Relaxed structures from a DFT study of As on O's site in GeO2 (P42/mnm)

They can include metastable forms and reference structures, such as a clean host or a free molecule. Learned potentials proposed many of the starting structures, and made any amorphous part.

A periodic cell (AsGe32O63, charge +6, net moment 1 μB), relaxed in HSE06 with forces of up to 0.21 eV/Å left:
96
Lattice="0 8.8233 -5.7402 8.8233 0 -5.7402 -8.8233 0 -5.7402" pbc="T T T"
O 1.105 8.047 -15.866
O -1.26 7.493 -14.39
O 1.348 5.791 -14.32
O 0.875 3.641 -12.9
O -0.849 5.292 -12.932
Ge -2.141 6.637 -12.914
Ge 2.205 6.649 -12.903
O -3.496 8.034 -12.946
O 0.905 8.023 -12.933
O 5.383 8.023 -12.874
O 1.285 1.539 -11.479
O -1.344 3.108 -11.482
Ge -4.378 4.45 -11.482
Ge -0.012 4.506 -11.482
Ge 4.565 4.572 -11.482
O -3.052 5.828 -11.481
O 1.333 5.826 -11.481
O 3.095 7.445 -11.481
O -5.687 7.461 -11.481
O -1.325 7.514 -11.481
As -6.861 8.782 -11.481
Ge 4.327 8.77 -11.481
O 0.878 3.641 -10.064
O 5.259 3.571 -10.089
O 3.53 5.217 -10.089
Ge 2.205 6.649 -10.06
O 5.382 8.022 -10.088
O -0.877 0.957 -9.969
Ge -2.22 2.41 -9.961
O -3.547 3.611 -10.046
O -5.217 5.263 -10.033
O -0.849 5.291 -10.031
Ge -6.564 6.458 -9.97
Ge -2.14 6.638 -10.049
Ge 6.673 6.562 -9.999
O -3.496 8.035 -10.017
O 0.906 8.024 -10.029
Ge 2.175 2.378 -9.948
Ge 4.442 4.436 -8.65
Ge 4.471 8.8 -8.661
Ge 0.042 0.05 -8.593
O -3.098 1.438 -8.575
O 1.367 1.403 -8.624
O 5.725 1.438 -8.648
O -5.692 3.068 -8.642
O -1.324 3.138 -8.575
O 3.13 3.067 -8.583
Ge -4.381 4.437 -8.573
Ge -8.804 4.459 -8.63
Ge 0.02 4.459 -8.593
O -3.045 5.8 -8.616
O 1.348 5.79 -8.643
O 5.778 5.799 -8.607
O -5.675 7.429 -8.591
O 3.147 7.429 -8.632
O -1.259 7.494 -8.573
Ge -4.352 8.8 -8.561
Ge -6.643 2.385 -7.271
Ge 6.604 2.41 -7.262
Ge 2.26 6.458 -7.253
O -0.83 0.885 -7.182
O 3.591 0.852 -7.178
Ge -2.138 2.249 -7.17
O 0.908 3.593 -7.19
O 5.275 3.61 -7.178
O -0.803 5.29 -7.159
O 3.606 5.262 -7.191
Ge -2.15 6.563 -7.224
Ge 2.233 2.231 -7.145
O -3.563 3.572 -7.135
O -5.294 5.217 -7.135
O 1.105 8.047 -7.096
O -5.439 0.784 -6.989
Ge 0.03 0.037 -5.741
Ge -4.113 0.07 -5.742
Ge 7.426 0.272 -5.741
O 5.917 1.3 -5.741
O -3.009 1.438 -5.741
O 1.385 1.374 -5.741
O -1.307 3.097 -5.741
O 3.122 3.073 -5.741
Ge 0.058 4.401 -5.741
O -2.997 5.825 -5.742
O 1.425 5.759 -5.741
O -1.26 7.394 -5.742
O -5.442 0.787 -4.494
O -0.829 0.886 -4.3
O 3.591 0.852 -4.304
Ge -2.138 2.249 -4.313
Ge 2.233 2.231 -4.336
O 0.908 3.593 -4.292
O -0.803 5.291 -4.324
Ge 0.044 0.052 -2.889
O 1.37 1.405 -2.855
O -1.325 3.139 -2.908
O -0.876 0.957 -1.513

A periodic cell (AsGe32O63, charge +7), relaxed in DD-RSH-CAM with forces of up to 0.19 eV/Å left:
96
Lattice="0 8.8233 -5.7402 8.8233 0 -5.7402 -8.8233 0 -5.7402" pbc="T T T"
O 1.14 8.096 -15.884
O -1.274 7.485 -14.383
O 1.359 5.797 -14.331
O 0.913 3.627 -12.917
O -0.83 5.278 -12.93
Ge -2.143 6.614 -12.909
Ge 2.195 6.644 -12.902
O 0.875 8.002 -12.924
O 5.376 8.011 -12.866
O -3.515 8.052 -12.95
O 1.432 1.653 -11.481
O -1.33 3.109 -11.481
Ge -4.378 4.455 -11.481
Ge 0.004 4.493 -11.482
Ge 4.617 4.621 -11.481
O -3.053 5.817 -11.481
O 1.346 5.802 -11.481
O 3.079 7.441 -11.481
O -5.661 7.505 -11.482
O -1.349 7.498 -11.481
As -6.812 8.818 -11.481
Ge 4.322 8.75 -11.481
O 5.249 3.578 -10.094
O 3.544 5.212 -10.097
Ge -2.143 6.614 -10.054
Ge 2.195 6.645 -10.06
O 5.375 8.011 -10.096
O -0.852 0.956 -9.972
Ge -2.22 2.417 -9.959
O -3.555 3.609 -10.041
O 0.913 3.628 -10.046
O -5.216 5.26 -10.025
O -0.83 5.278 -10.033
Ge -6.549 6.477 -9.971
Ge 6.688 6.568 -9.999
O 0.875 8.001 -10.039
O -3.516 8.053 -10.013
Ge 2.068 2.287 -9.812
Ge 4.44 4.436 -8.652
Ge 4.49 8.792 -8.685
Ge -0.004 0.026 -8.566
O -3.085 1.438 -8.584
O 5.738 1.438 -8.639
O -5.721 3.039 -8.636
O 3.102 3.039 -8.587
O -1.321 3.137 -8.572
Ge -4.383 4.436 -8.57
Ge -8.798 4.468 -8.639
Ge 0.025 4.468 -8.583
O -3.032 5.798 -8.614
O 1.359 5.797 -8.631
O 5.792 5.798 -8.609
O -5.683 7.438 -8.584
O 3.14 7.438 -8.639
O -1.274 7.485 -8.58
O 1.319 1.364 -8.533
Ge -4.332 8.791 -8.537
Ge -6.755 2.287 -7.411
Ge 6.603 2.417 -7.263
Ge 2.275 6.477 -7.251
O 3.603 0.848 -7.169
O -0.855 0.869 -7.166
Ge -2.144 2.251 -7.167
O 0.91 3.599 -7.18
O 5.269 3.609 -7.182
O -0.793 5.299 -7.157
O 3.607 5.26 -7.197
Ge -2.135 6.567 -7.224
Ge 2.241 2.231 -7.111
O -3.573 3.579 -7.128
O -5.28 5.211 -7.125
O 1.141 8.096 -7.078
O -5.492 0.839 -6.989
Ge 0.017 0.025 -5.741
Ge -4.104 0.07 -5.742
Ge 7.456 0.288 -5.741
O 5.957 1.297 -5.741
O -3.031 1.449 -5.741
O 1.388 1.37 -5.741
O -1.317 3.098 -5.741
O 3.124 3.076 -5.741
Ge 0.057 4.411 -5.741
O -2.963 5.84 -5.741
O 1.448 5.787 -5.741
O -1.28 7.422 -5.741
O -5.494 0.839 -4.495
Ge 2.24 2.231 -4.372
O 3.603 0.848 -4.314
O -0.855 0.869 -4.317
Ge -2.144 2.251 -4.315
O 0.91 3.599 -4.302
O -0.792 5.299 -4.325
Ge -0.004 0.026 -2.917
O 1.319 1.363 -2.949
O -1.321 3.137 -2.91
O -0.852 0.956 -1.511

A periodic cell (AsGe32O63, charge +6, net moment 1 μB), relaxed in DD-RSH-CAM with forces of up to 0.21 eV/Å left:
96
Lattice="0 8.8233 -5.7402 8.8233 0 -5.7402 -8.8233 0 -5.7402" pbc="T T T"
O 1.124 8.051 -15.874
Ge 0.016 4.463 -14.372
O -1.269 7.497 -14.387
O 1.36 5.783 -14.324
O 0.862 3.634 -12.907
O -0.841 5.296 -12.929
Ge -2.142 6.636 -12.909
Ge 2.203 6.646 -12.904
O -3.504 8.039 -12.942
O 0.892 8.017 -12.931
O 5.358 8.005 -12.878
O 1.32 1.528 -11.478
O -1.353 3.107 -11.482
Ge -4.38 4.451 -11.482
Ge -0.008 4.503 -11.482
O -3.047 5.821 -11.481
O 1.346 5.815 -11.481
O -5.694 7.456 -11.481
O -1.332 7.517 -11.481
O 3.077 7.451 -11.482
As -6.839 8.775 -11.481
Ge 4.327 8.756 -11.481
O 0.866 3.632 -10.057
O 5.258 3.579 -10.089
O 3.551 5.231 -10.09
Ge -2.141 6.636 -10.054
Ge 2.202 6.646 -10.059
O 5.357 8.004 -10.084
O -0.867 0.956 -9.964
Ge -2.227 2.41 -9.959
O -3.554 3.607 -10.046
O -5.212 5.264 -10.031
O -0.84 5.295 -10.035
Ge -6.56 6.458 -9.973
Ge 6.674 6.569 -9.999
O -3.506 8.041 -10.021
O 0.893 8.018 -10.031
Ge 2.149 2.365 -9.925
Ge 4.441 4.437 -8.651
Ge 4.469 8.789 -8.665
Ge 0.035 0.05 -8.582
O -3.088 1.434 -8.578
O 1.367 1.395 -8.608
O 5.736 1.434 -8.644
O -5.706 3.074 -8.642
O -1.335 3.143 -8.576
O 3.114 3.071 -8.585
O 7.487 3.144 -8.647
Ge -4.382 4.438 -8.574
Ge 0.017 4.462 -8.591
O -3.031 5.799 -8.62
O 1.36 5.782 -8.639
O 5.792 5.798 -8.604
O -5.688 7.43 -8.59
O 3.135 7.429 -8.633
O -1.268 7.498 -8.576
Ge -4.353 8.789 -8.557
Ge -6.664 2.378 -7.291
Ge 6.596 2.411 -7.264
O -0.826 0.89 -7.176
O 3.603 0.851 -7.174
Ge -2.141 2.252 -7.171
O 0.896 3.591 -7.188
O 5.267 3.606 -7.178
O -0.798 5.299 -7.161
O 3.611 5.262 -7.194
Ge 2.264 6.458 -7.25
Ge -2.148 6.569 -7.225
Ge 2.235 2.232 -7.142
O -3.563 3.581 -7.136
O -5.272 5.232 -7.135
O 1.124 8.052 -7.088
O -5.445 0.774 -6.98
Ge 0.031 0.04 -5.741
Ge -4.113 0.082 -5.742
Ge 7.472 0.293 -5.741
O 5.951 1.282 -5.741
O -3.005 1.44 -5.741
O 1.395 1.375 -5.74
O -1.319 3.101 -5.742
O 3.111 3.076 -5.741
Ge 0.052 4.407 -5.741
Ge -4.24 4.587 -5.743
O -2.978 5.823 -5.742
O 1.432 5.752 -5.742
O -1.298 7.424 -5.742
O -5.45 0.78 -4.502
O -0.824 0.891 -4.305
O 3.603 0.851 -4.308
Ge 2.235 2.233 -4.338
Ge -2.142 2.252 -4.312
O 0.896 3.591 -4.295
O -0.799 5.3 -4.322
Ge 0.039 0.054 -2.9
O 1.372 1.399 -2.868
O -0.867 0.957 -1.518

A periodic cell (AsGe32O63, charge +4, net moment 1 μB), relaxed in DD-RSH-CAM with forces of up to 0.19 eV/Å left:
96
Lattice="0 8.8233 -5.7402 8.8233 0 -5.7402 -8.8233 0 -5.7402" pbc="T T T"
O 0.955 7.941 -15.73
O -1.333 7.464 -14.362
Ge 0.016 8.822 -14.294
O 0.864 3.486 -12.904
O -0.817 5.245 -12.917
Ge -2.164 6.627 -12.901
Ge 2.21 6.604 -12.909
O -3.569 7.983 -12.905
O 0.872 7.968 -12.91
O 5.294 7.957 -12.912
O -1.346 3.05 -11.481
Ge -4.397 4.441 -11.481
Ge 0.032 4.417 -11.481
O 1.372 5.745 -11.481
O -3.026 5.773 -11.481
O 3.055 7.438 -11.481
O -1.333 7.481 -11.481
O -5.936 7.647 -11.481
Ge 4.35 8.728 -11.481
O 0.863 3.486 -10.058
O -3.565 3.583 -10.062
O 5.246 3.553 -10.054
O 3.56 5.239 -10.056
O -5.209 5.3 -10.057
Ge -2.164 6.627 -10.061
Ge 2.211 6.604 -10.053
O -3.569 7.984 -10.057
O 0.872 7.968 -10.052
Ge -2.234 2.366 -9.957
O -0.817 5.245 -10.045
Ge -6.578 6.505 -9.988
Ge 6.6 6.535 -10.01
O 5.294 7.957 -10.05
O -0.899 0.953 -9.881
Ge 2.331 2.336 -9.914
O -5.714 3.112 -8.692
O 7.46 3.13 -8.656
Ge 0.016 8.822 -8.668
O -3.073 1.405 -8.593
O 1.406 1.363 -8.616
O 5.751 1.405 -8.629
O -1.363 3.13 -8.566
Ge -4.377 4.447 -8.595
Ge 0.017 4.411 -8.602
Ge 4.447 4.447 -8.627
O -7.445 5.722 -8.588
O 1.38 5.721 -8.634
O -3.039 5.753 -8.639
O 5.784 5.753 -8.582
O -5.734 7.434 -8.594
O 3.09 7.434 -8.627
O -1.333 7.464 -8.6
Ge -4.394 8.819 -8.6
Ge 4.429 8.819 -8.622
O 3.109 3.113 -8.53
Ge -6.492 2.336 -7.308
Ge 6.589 2.366 -7.265
O -5.27 0.882 -7.177
O -0.827 0.868 -7.165
O 3.609 0.856 -7.152
Ge -2.184 2.22 -7.163
O -3.577 3.553 -7.167
O 0.866 3.558 -7.174
O 5.258 3.583 -7.159
O -5.264 5.239 -7.166
O -0.82 5.284 -7.167
O 3.614 5.3 -7.164
Ge -2.224 6.535 -7.212
Ge 2.246 6.505 -7.234
O 0.954 7.94 -7.232
Ge 2.218 2.205 -7.139
As -7.488 0.04 -5.741
Ge 0.015 0.005 -5.741
Ge -4.31 0.08 -5.741
Ge 7.627 0.291 -5.741
O 5.998 1.217 -5.741
O 1.381 1.345 -5.741
O -3.028 1.378 -5.741
O -5.833 2.984 -5.741
O -1.35 3.074 -5.741
O 3.078 3.077 -5.741
Ge -4.373 4.434 -5.741
Ge 0.015 4.4 -5.741
O -3.05 5.734 -5.741
O 1.407 5.755 -5.741
O -1.419 7.403 -5.741
O -5.271 0.882 -4.305
O -0.827 0.868 -4.317
O 3.609 0.856 -4.33
Ge -2.184 2.22 -4.319
Ge 2.218 2.205 -4.343
O 0.866 3.558 -4.307
O -0.82 5.284 -4.315
O 1.406 1.363 -2.866
Ge 0.017 4.411 -2.88
O -0.899 0.953 -1.601
